Calculated properties

Formula	Space group	System	measured	Theory	Remark	Electron band mass [m0]
tetragonal Cs$_{5}$CoSO$_{2}$	P4/mmm, No. 123	-	-	DFT (PBEsol)	doubtful	0.62
monoclinic PbZnSSe	Cm, No. 8	-	-	DFT (r2SCAN)	doubtful	0.24
InGaP2	P3m1	+1.5% biaxial strain in the (0001) plane	InGaP2 (alloy, F-43m): electron mass = 0.092 m_e (film, optically detected cyclotron resonance)	hybrid DFT (HSE06)	-	0.18
orthorhombic Ag$_{2}$AsOF$_{5}$	Imm2, No. 44	-	-	mBJ	-	0.98
triclinic Ba$_{2}$Cu$_{2}$Cd$_{2}$Te$_{5}$ (barium copper cadmium telluride)	P1, No. 1	external pressure of 0.5 GPa	-	DFT (PBEsol)	-	0.35
NiWO4	P2/c	-	-	DFT (r2SCAN)	-	1.02
tetragonal Mg$_{2}$SnTe$_{4}$ (magnesium tin telluride)	I$\bar{4}$2m, No. 121	-	-	DFT (r2SCAN)	-	0.53
rhombohedral YGe$_{3}$O$_{6}$H$_{3}$	R3m, No. 160	-	-	vdW-DF-cx	-	0.85